Compound	Space group	Case	Theory	Result	experimental value
Zn3MgO4	I-42m, tetragonal	(001) biaxial strain, ε = +1.5%	GGA-PBEsol	a 4.622 Å; cell length c 8.885 Å; density 4.977 g/cm3; average nearest-neighbor distance ⟨d_NN⟩ 1.973 Å; shortest O nearest-neighbour distance 1.970 Å; longest O–X distance (X = first-shell neighbor) 1.978 Å	-
AgGaOS	Pmm2	-3.6% biaxial strain in the (010) plane	GGA-PBEsol	a 3.152 Å; length of lattice vector b 3.775 Å; cell length c 5.474 Å; density 5.753 g/cm3; average nearest-neighbor distance ⟨d_NN⟩ 2.074 Å; shortest S nearest-neighbour distance 2.271 Å	-
HfZrO4	I-4m2, tetragonal	(001) biaxial strain, ε = -1.5%	GGA-PBEsol	a 3.927 Å; cell length c 10.78 Å; density 6.669 g/cm3; average nearest-neighbor distance ⟨d_NN⟩ 2.038 Å; shortest Hf nearest-neighbour distance 2.033 Å; longest Hf–X distance (X = first-shell neighbor) 2.127 Å	-
AlGa2YN4	Pm, monoclinic	uniaxial [100] strain of +1.6%	GGA-PBEsol	a 5.281 Å; length of lattice vector b 3.293 Å; cell length c 5.819 Å; density 5.110 g/cm3; average nearest-neighbor distance ⟨d_NN⟩ 1.947 Å; shortest N nearest-neighbour distance 1.842 Å	-
Ca2TiSiO6	P4/mmm	+0.5% uniaxial strain along [110]	GGA-PBEsol	a 3.755 Å; cell length c 7.327 Å; density 4.052 g/cm3; average nearest-neighbor distance ⟨d_NN⟩ 1.965 Å; shortest O nearest-neighbour distance 1.715 Å; longest O–X distance (X = first-shell neighbor) 1.877 Å	-
CuZrSiAs	P4/nmm, tetragonal	(001) biaxial strain, ε = +2%	r2SCAN meta-GGA	a 3.724 Å; cell length c 9.538 Å; density 6.473 g/cm3; average nearest-neighbor distance ⟨d_NN⟩ 2.612 Å; shortest Cu nearest-neighbour distance 2.505 Å; longest Cu–X distance (X = first-shell neighbor) 2.633 Å	unstrained CuZrSiAs (P4/nmm): a = 3.674, c = 9.571 Å
ZnMg3O4	P4/mmm, tetragonal	-	DFT-LDA	a 2.957 Å; cell length c 8.350 Å; density 4.601 g/cm3; average nearest-neighbor distance ⟨d_NN⟩ 2.079 Å	-
SnInNi2	Pmm2, orthorhombic	-	GGA-PBE	a 4.408 Å; length of lattice vector b 5.222 Å; cell length c 9.101 Å	-
SnGeTi2O8	Pmmm	-	GGA-PBEsol	a 2.983 Å; length of lattice vector b 6.526 Å; cell length c 6.536 Å; density 5.418 g/cm3; average nearest-neighbor distance ⟨d_NN⟩ 1.946 Å; shortest Ge nearest-neighbour distance 1.911 Å	-
rock-salt ZnO	-	-	GGA-PBE	a 4.338 Å; density 6.620 g/cm3; average nearest-neighbor distance ⟨d_NN⟩ 2.169 Å	a = 4.28 Å (powder, energy-dispersive synchrotron X-ray diffraction), density = 6.91 g/cm³ (rock salt)
SnLa2SrO6	P2_1/c, monoclinic	-	GGA-PBEsol	a 9.157 Å; length of lattice vector b 5.640 Å; cell length c 5.993 Å; density 6.226 g/cm3; average nearest-neighbor distance ⟨d_NN⟩ 2.175 Å; β (conventional cell) 91.24 degrees	-
Pt4MoZrSi6	Pm, monoclinic	uniaxial [001] strain of +1.5%	GGA-PBEsol	a 5.493 Å; length of lattice vector b 3.524 Å; cell length c 9.494 Å; density 10.26 g/cm3; average nearest-neighbor distance ⟨d_NN⟩ 2.457 Å; shortest Si nearest-neighbour distance 2.400 Å	-
TiZr2HfO8	Cm, monoclinic	(010) biaxial strain, ε = +0.75%	r2SCAN meta-GGA	a 11.20 Å; length of lattice vector b 3.934 Å; cell length c 7.945 Å; density 5.447 g/cm3; average nearest-neighbor distance ⟨d_NN⟩ 2.013 Å; shortest Ti nearest-neighbour distance 1.937 Å	-
SnPb3SeTe3	P4/mmm, tetragonal	uniaxial [110] strain of +1%	GGA-PBEsol	a 4.479 Å; cell length c 12.63 Å; density 7.880 g/cm3; average nearest-neighbor distance ⟨d_NN⟩ 3.100 Å; shortest Te nearest-neighbour distance 3.116 Å; longest Te–X distance (X = first-shell neighbor) 3.264 Å	-
As2P5I3	Cm, monoclinic	under an applied pressure of 4 GPa	PBE+D3(BJ)	a 13.52 Å; length of lattice vector b 3.421 Å; cell length c 10.30 Å; density 5.186 g/cm3; average nearest-neighbor distance ⟨d_NN⟩ 2.475 Å; shortest P nearest-neighbour distance 2.197 Å	-
Si2VMo2N5	R3m, rhombohedral	uniaxial [0001] strain of -0.75%	GGA-PBEsol	a 2.759 Å; cell length c 39.55 Å; density 7.050 g/cm3; average nearest-neighbor distance ⟨d_NN⟩ 1.973 Å; shortest V nearest-neighbour distance 2.046 Å; longest V–X distance (X = first-shell neighbor) 2.212 Å	-
Co3PtSiS2	R-3m, rhombohedral	under an applied pressure of 20 GPa	GGA-PBEsol	a 4.740 Å; cell length c 12.69 Å; density 9.362 g/cm3; average nearest-neighbor distance ⟨d_NN⟩ 2.221 Å; shortest Co nearest-neighbour distance 2.131 Å; longest Co–X distance (X = first-shell neighbor) 2.131 Å	-
ZnCuS2	P-6m2, hexagonal	-	PBE+D3(BJ)	a 3.821 Å; density 4.308 g/cm3; average nearest-neighbor distance ⟨d_NN⟩ 2.248 Å	-
Sn2AsF	Pmn21	-	rev-vdW-DF2	a 3.991 Å; length of lattice vector b 9.819 Å; cell length c 5.190 Å; density 5.410 g/cm3; average nearest-neighbor distance ⟨d_NN⟩ 2.510 Å; shortest As nearest-neighbour distance 2.679 Å	-
TaSbO5	I4mm, tetragonal	under an applied pressure of 20 GPa	GGA-PBEsol	a 5.254 Å; cell length c 7.881 Å; density 5.842 g/cm3; average nearest-neighbor distance ⟨d_NN⟩ 1.823 Å; volumetric strain -15.61 %	-
ZrHfSe4	R-3m, rhombohedral	(0001) biaxial strain, ε = -1%	GGA-PBEsol	a 4.905 Å; cell length c 17.99 Å; density 7.783 g/cm3; average nearest-neighbor distance ⟨d_NN⟩ 2.666 Å; shortest Hf nearest-neighbour distance 2.644 Å; longest Hf–X distance (X = first-shell neighbor) 2.849 Å	-
TiHfN2	P4/mmm, tetragonal	under an applied pressure of 2.5 GPa	GGA-PBEsol	a 3.085 Å; cell length c 4.353 Å; density 10.20 g/cm3; average nearest-neighbor distance ⟨d_NN⟩ 2.177 Å; shortest Ti nearest-neighbour distance 2.177 Å; longest Ti–X distance (X = first-shell neighbor) 2.181 Å	-
hexagonal BN	-	uniaxial [1-100] strain of +1.6%	rev-vdW-DF2	a 2.538 Å; cell length c 6.555 Å; density 2.276 g/cm3; average nearest-neighbor distance ⟨d_NN⟩ 1.454 Å; shortest B nearest-neighbour distance 1.454 Å; longest B–X distance (X = first-shell neighbor) 1.467 Å	unstrained BN (hexagonal (h-BN), P63/mmc): a = 2.504, c = 6.66 Å; unstrained BN (hexagonal, P63/mmc): density = 2.27 g/cm³ (ceramic, sintered)
NbTaLi2O6	Cm, monoclinic	-	GGA-PBE	a 5.722 Å; length of lattice vector b 5.553 Å; cell length c 7.960 Å; density 5.043 g/cm3; average nearest-neighbor distance ⟨d_NN⟩ 1.912 Å; β (conventional cell) 92.28 degrees	-